Task: estimate the r2SCAN+D3(BJ)-ATM result for monoclinic Cs5F4Cl [No. 12] (sheared by +2.25% between the [100] and [010] axes).
Answer: theoretical E_gap 5.9 eV

Q: What does HSE give for Au2Al2SeS3 [Cm] (on the lattice of Au2Ga2SeS3)?
A: The theoretical smallest valence-to-conduction band gap at the same k-point is 3.299 eV.

Q: What does GGA-PBEsol give for tetragonal WAg [No. 129]?
A: The 300 K lattice-scattering resistivity in the basal plane is 14.39 μΩ-cm, the phonon-limited resistivity along the c axis at 300 K is 24.44 μΩ-cm, the electron-phonon coupling constant λ is 0.255 and the electron mean free path (EMFP) at 300 K is 9.829 nm.

Q: What does r²SCAN give for tetragonal LaNiSiN [No. 129]?
A: The volume is 15 Å3/atom.

Task: estimate the r²SCAN result for Al3NPAs [Imm2].
Answer: unit-cell parameter a 3.677 Å, b-axis lattice constant 3.680 Å, length of lattice vector c 15.13 Å, mass density 3.256 g/cm3, mean NN distance 2.184 Å and shortest N nearest-neighbour distance 2.025 Å

Q: What does LDA give for trigonal RbLiGeF6 [No. 149]?
A: The mean clamped-ion dielectric constant is 1.928, the directionally averaged long-wavelength refractive index is 1.388 and the double refraction (ne − no) is -0.002.

When MgAl2S4 (Pnma) is measured, the volume is 19.10 Å³/atom (diffraction).
Task: estimate the vdW-DF3-opt2 result for MgAl2S4 [R-3m].
Answer: volume 21 Å3/atom

Task: estimate the optB88-vdW result for tetragonal La8AgAuAl2 [No. 139].
Answer: theoretical E_gap 0.0 eV

Q: What does MACE-MPA-0 (machine-learned potential) give for BaSrTiSeS3 [P21]?
A: The K0 is 29 GPa.

Task: estimate the MACE-MPA-0 (machine-learned potential) result for monoclinic TaIr5 [No. 12].
Answer: volume 15 Å3/atom

Q: What does r²SCAN give for tetragonal Li2LaAlO4 [No. 121] (biaxially strained by +1.6% in the (110) plane) (remark: without LO-TO splitting)?
A: The maximum zone-center phonon frequency (no LO-TO splitting) is 689 cm⁻¹.

Task: estimate the rSCAN result for tetragonal IrRh2Ga3 [No. 123].
Answer: N(E) within ~0.2 eV of EF 0.367 states/eV per atom

Q: What does GGA-PBEsol give for tetragonal Rb2HfIBr5 [No. 107] (sheared by +2.25% between the [110] and [001] axes)?
A: The energy difference ΔE with respect to the unstrained lattice is 0.430 meV atom⁻¹ and the shear stress is 0.177 GPa.

Task: estimate the r2SCAN+rVV10 result for orthorhombic Nb2PtAl3 [No. 65] (+2% biaxial (001) strain at constant perpendicular cell length).
Answer: N(E) within ~0.2 eV of EF 0.379 states/eV per atom

Task: estimate the MACE-MPA-0 (machine-learned potential) result for triclinic Mg4HfGe3O12 [No. 2].
Answer: Voigt–Reuss–Hill shear modulus 104.7 GPa, aggregate Young's modulus Y (VRH) 263.0 GPa, Poisson's ratio (Hill) 0.256, polycrystalline longitudinal sound velocity 7.502 km/s, isotropic aggregate VS 4.297 km/s and θD from the mean sound velocity 658.9 K

Q: What does r²SCAN give for rhombohedral CsLaSSe [No. 160]?
A: The hole effective mass (harmonic mean over directions) is 0.806 m_0.

Q: What does GGA-PBEsol give for rhombohedral KVCl6 [No. 148]?
A: The K0 is 12 GPa.

Q: What does GGA-PBEsol give for monoclinic CsAlS2 [No. 15] (remark: doubtful: two programs disagree under PBEsol)?
A: The volume is 30 Å3/atom.

Q: What does r²SCAN give for trigonal SrMg2P2O8 [No. 147]?
A: The formation energy is -2.9 eV atom⁻¹.

Task: estimate the GGA-PBEsol result for hexagonal SnCu [No. 191].
Answer: formation energy 0.0 eV atom⁻¹

Task: estimate the PET-OMAD-S (machine-learned potential) result for Hf2MoSiC4 [P3m1] (+2.25% uniaxial strain along [1-100]) (remark: without LO-TO splitting).
Answer: maximum zone-center phonon frequency (no LO-TO splitting) 742 cm⁻¹

Task: estimate the r²SCAN result for orthorhombic Ca3SiO [No. 74] (biaxially strained by -2% in the (001) plane).
Answer: lowest ω_opt(Γ) (< 0 if imaginary) 26.42 cm⁻¹

Task: estimate the GGA-PBEsol result for cubic MoTi [No. 221].
Answer: volume 15 Å3/atom

Task: estimate the LAK result for orthorhombic CrMo2Ir6Zn3 [No. 65].
Answer: N(E) within ~0.4 eV of EF 0.515 states/eV per atom